## Sr2Mg(BO3)2 (C2/m, No. 12)
HSE06 results
calculated min. direct gap: 6.52 eV
experiment: optical gap = 7.21 eV (single crystal, UV cut-off edge in transmission)

## iron dichloride (P42/nmc, No. 137), double counting: following, kelvin: 600
PBEsol+DMFT at 600 K, paramagnetic results
paramagnetic DFT+DMFT gap: 3.5 eV
DMFT long-time local moment along one axis in the paramagnetic state, maximum over sites: 3.9 Bohr magnetons
largest instantaneous local magnetic moment along one axis from DMFT: 3.88 Bohr magnetons

## EuRe2B6 (Immm, No. 71)
PBE results
B0: 246 GPa

## Cs2SrI4 (I-42d, No. 122)
HSE06 results
calculated Eg: 4.40 eV

## SmMg3CuCd (Cmmm, No. 65)
r²SCAN results
ΔEf: -0.17 eV/atom

## SrLaTiO4 (C2/m), u: 4.2, double counting: following, kelvin: 600
PBEsol+DMFT at 600 K with U = 4.2 eV, paramagnetic results
Eg (DMFT, paramagnetic): 0.0 eV
m*/m_DFT from DMFT: 2.0
DMFT-calculated electronic heat capacity coefficient per f.u.: 22.9 mJ/(mol K²)
DMFT long-time local moment along one axis in the paramagnetic state, maximum over sites: 0.5 Bohr magnetons
largest instantaneous local magnetic moment along one axis from DMFT: 1.36 Bohr magnetons

## Ca5Sb4 (Cmce)
r²SCAN+rVV10 results
mean atomic volume: 30.2 Å^3/atom

## Gd2MoO6 (P-1, No. 2)
PBE results
total magnetic moment per atom: 0.00 μ_B/atom